Simulation summary

According to DFT (LDA), hexagonal CaCdPb (P-62m) has a density of electronic states g(E) within roughly 0.4 eV on either side of the Fermi level of 0.236 states/eV per atom. At the DFT (LDA) level, Sn substituting for In (site 1 of 4) in In4GaAlN6 (P3m1) (25% Sn) shows a calculated highest occupied to lowest unoccupied eigenvalue gap of 0.000 eV. At the MACE-MPA-0 (machine-learned potential) level, YLu3O3S3 (Pm) shows a shear modulus (VRH average) of 29.23 GPa, an E_Hill of 75.91 GPa, a highest zone-center phonon frequency of the computed cell of 532.3 1/cm, a mixing enthalpy with respect to Pm Y4O3S3 and Pm Lu4O3S3 of 6.292 meV per atom, a Voigt-Reuss-Hill Poisson ratio ν_VRH of 0.298 and an isotropic aggregate V_P of 3.919 km s⁻¹. According to DFT (LDA), a two-dimensional crystal of romarchite (stannous oxide) (number of layers: 3) has an energy of cleavage of 0.57 J/m^2. At the PBE+D3(BJ) level, Si substituting for Ga in InGaAlN3 (P3m1) (1 in 4) shows a calculated largest gap near E_F of 0.610 eV and a calculated highest occupied to lowest unoccupied eigenvalue gap of 0.000 eV. At the DFT-PBEsol level, IrPt2PdSi4 (Pm) (remark: doubtful: it includes the strain energy of another functional's geometry) shows a formation enthalpy of -0.71 eV per atom. Experiment gives the (110) surface of CdTe (F-43m) an ionisation energy of 5.78 eV ((110) face). At the rSCAN level, the zinc-blende cadmium(II) telluride (110) surface (thickness t = 11.4 Å) shows an ionisation energy of 5.54 eV. According to DFT-PBEsol, titanium on the aluminum site in orthorhombic AlGaLi2O4 (C2221) (25% Ti-doped) (remark: doubtful) has a total spin moment per cell of 0.926 μ_B. According to DFT-PBEsol, orthorhombic C2GeSi3 (C2221) has a volume of 13.3 Å³ per atom. At the DFT-PBE level, the (010) surface of Sc3InN4 (C2/m) (8.0 Å film) (remark: doubtful: it includes the strain energy of another functional's geometry) shows a surface energy of 2.36 J/m^2. According to DFT-PBEsol, a neutral B interstitial in LaAu (Cmcm) (under -0.5% of biaxial strain in the (001) plane, 24-atom cell) has a density of electronic states g(E) within roughly 0.4 eV on either side of the Fermi level of 0.830 states/eV per atom. Experiment gives GeS (Pnma) a formation enthalpy of -69 kJ/mol (orthorhombic). At the MACE-MPA-0 (machine-learned potential) level, orthorhombic germanium(II) sulfide (Pnma) (remark: doubtful: it includes the strain energy of another functional's geometry) shows a formation enthalpy of -0.26 eV per atom. According to PET-MAD-S 1.6 (machine-learned potential), orthorhombic PtReS2Te2 (Imm2) has a volume of 23.9 Å³ per atom. At the DFT (LDA) level, the orthorhombic AlAs3Ga2 (010) surface (Cmc21) (thickness t = 10.4 Å) shows an electron affinity of 4.10 eV. At the SevenNet-0 (machine-learned potential) level, rhombohedral AlGa3O6 (R3) shows a shear modulus (VRH average) of 85.36 GPa, an E_Hill of 225.0 GPa, a single-crystal elastic constant C11 of 355.2 GPa, a single-crystal elastic constant C12 of 167.2 GPa, a single-crystal elastic constant C13 of 120.8 GPa and a single-crystal elastic constant C33 of 333.1 GPa. According to SCAN, a neutral vacancy on the hafnium sublattice in tetragonal hafnium zirconate (P-4m2) (24-atom simulation cell) has a total spin moment per cell of 4 μ_B and a largest on-site spin moment of 0.666 μ_B.